Formula  Space group  System  Theory  Result  expt.
rhombohedral Ag1 Cl5 Li4  R3m, #160  lattice parameters set to Li$_4$AgBr$_5$ values  HSE06  theoretical E$_g$ (direct) 4.112 eV  -
tetragonal Al1 Ba3 F1 O4  I4/mcm, #140  -  DD-r2SCANH  theoretical E$_g$ (direct) 6.862 eV  -
CsAcTe2  P63/mmc  -  HSE06  theoretical E$_g$ (direct) 2.963 eV  -
hexagonal Ba1 Pb1 Se2  P6$_3$/mmc, #194  -  HSE12+SOC  theoretical E$_g$ (direct) 1.807 eV; directionally averaged hole effective mass (harmonic mean) 0.497 m0; G$_H$ 23.08 GPa; Hill-averaged Young's modulus 58.88 GPa; single-crystal elastic constant C11 65.86 GPa; single-crystal elastic constant C12 29.48 GPa  -
CdHfO3  R-3  +2.4% biaxial strain in the (10-10) plane  vdW-DF3-opt1  theoretical E$_g$ (direct) 2.891 eV  -
cubic cesium cadmium chloride  -  -  GW (G₀W₀@HSE06)  theoretical E$_g$ (direct) 5.065 eV  CsCdCl3 (P63/mmc): optical gap = 4.75 eV (optical absorption)
wurtzite ZnTe  P63mc  +1.2% shear strain between [11-20] and [0001]  WC  theoretical E$_g$ (direct) 1.268 eV  ZnTe (P63mc): band gap = 2.3 eV (nanostructure, micro-photoluminescence of single nanowires at room temperature)
orthorhombic Be1 Hg1 S3 Zn1  Imm2, #44  biaxial ε$_∥$ = -0.75%, (100) plane  HSE06  theoretical E$_g$ (direct) 2.374 eV  -